DFT results

- Pd₂NiSi₄ in C2/m: r2SCAN meta-GGA volume 14.8 Å³ per atom
- Pb₃Zn₂S₅ in I4̄m2: GGA-PBEsol volume 27.2 Å³ per atom
- WSSe in Cm: r2SCAN+D3(BJ) volume 19.3 Å³ per atom
- C₂₂H₄F₈O₂ in P1̄, at 2 GPa: rVV10 volume 9.6 Å³ per atom; vs expt.: C22H4F8O2 (P-1) at ambient pressure: volume = 11.08 Å³/atom (296 K, diffraction)
- CaNiBr₆ in R3̄: DFT-LDA volume 24.9 Å³ per atom
- tellurite (TeO₂), -1.5% biaxial strain in the (001) plane: rev-vdW-DF2 volume 15.0 Å³ per atom; vs expt.: unstrained TeO2 (Pbca): volume = 15.36 Å³/atom (diffraction)
- Sc₈ZrN₆ in R3̄, at 1.5 GPa: r2SCAN meta-GGA volume 14.1 Å³ per atom
- HfTi₂SnS₈ in P3m1: rVV10 volume 21.7 Å³ per atom
- Ag₂CdSiS₃Te in Pc: PET-OMat-S (machine-learned potential) volume 25.5 Å³ per atom
- Au₆Si₂O₇ in P2/c: GGA-PBEsol volume 13.8 Å³ per atom
- Co3GeSi in Cmcm, -2.4% biaxial strain in the (001) plane: GGA-PBEsol volume 11.4 Å³ per atom
- Na₅CuN₂ in I4/mmm, -0.5% uniaxial strain along [001]: r2SCAN meta-GGA volume 22.9 Å³ per atom
- La₃TiSb₅ in P6₃/mcm, -2% uniaxial strain along [11-20]: r2SCAN meta-GGA volume 27.9 Å³ per atom
- IrNi3Cu4 in I4/mmm, at 15 GPa: SevenNet-0 (machine-learned potential) volume 11.1 Å³ per atom
- C₂HCl₅ in Pnma, at 1 GPa: MACE-MPA-0+D3(BJ) (machine-learned potential) volume 19.4 Å³ per atom
- CaYPd4Si2P2 in P4mm, +1% uniaxial strain along [110]: GGA-PBEsol volume 16.5 Å³ per atom
- Hf₅Fe in C2/m, +0.5% uniaxial strain along [001]: GGA-PBEsol volume 19.3 Å³ per atom
- RhLiZnGa in Pm, +0.75% uniaxial strain along [001]: MACE-MPA-0 (machine-learned potential) volume 14.2 Å³ per atom
- In₂AsSb₂P₅ in I4̄m2: PET-OMat-S (machine-learned potential) (remark: doubtful: it relaxed to a cell whose proportions differ from the given one's by over 8%) volume 25.7 Å³ per atom
- Nb₃MnSi₂Sn₂ in P6̄m2: PET-OMat-S (machine-learned potential) volume 18.5 Å³ per atom
- Ti₃O in R32, at 8 GPa: GFN1-xTB (tight binding) volume 13.4 Å³ per atom; vs expt.: Ti3O (P-31c) at ambient pressure: volume = 13.72 Å³/atom (diffraction)
- Cu₈SnGe in P422, +0.5% uniaxial strain along [110]: HSE06 hybrid DFT volume 14.6 Å³ per atom
- TiNiAl4 in P2/c: GGA-PBEsol volume 14.5 Å³ per atom
- CuBi in Pmma, +1% biaxial strain in the (001) plane: r2SCAN+D3(BJ) volume 21.7 Å³ per atom